When LiRhSi in Pnma is calculated with r2SCAN meta-GGA, the cell volume per atom is 14.6 Å^3/atom.
We ran r²SCAN+U on CrPO4 in Imma and found that its cell volume per atom is 11.9 Å^3/atom. In experiments on it, the volume is 11.74 Å³/atom (diffraction).
We ran r2SCAN meta-GGA on Pb2Ga2S5 in I-4m2 and found that its cell volume per atom is 23.3 Å^3/atom.
When RbPt2HgTl in I-4m2 is calculated with r2SCAN meta-GGA, the cell volume per atom is 25.2 Å^3/atom.
When BaTe2 in I4/mmm is calculated with DFT (PBE), the cell volume per atom is 43.2 Å^3/atom.
We ran DFT (PBE) on Sc2HfO4S in P6_3/mmc and found that its cell volume per atom is 12.8 Å^3/atom.
We ran r2SCAN meta-GGA on SrZrN2 in R-3m and found that its cell volume per atom is 14.6 Å^3/atom.
We ran r2SCAN meta-GGA on LiMnCrF6 in P312 and found that its cell volume per atom is 11.1 Å^3/atom.
When KAuO in I4/mmm is calculated with rev-vdW-DF2, the cell volume per atom is 21.7 Å^3/atom.
We ran r²SCAN+U on Ca2Ni5O8 in Immm and found that its cell volume per atom is 10.4 Å^3/atom.
When Li5Cu3S4 in P3m1 is calculated with r²SCANh, the cell volume per atom is 13.9 Å^3/atom.
We ran HSE06 hybrid DFT on LiBa2AgBi2 in P-6m2 and found that its cell volume per atom is 33.4 Å^3/atom.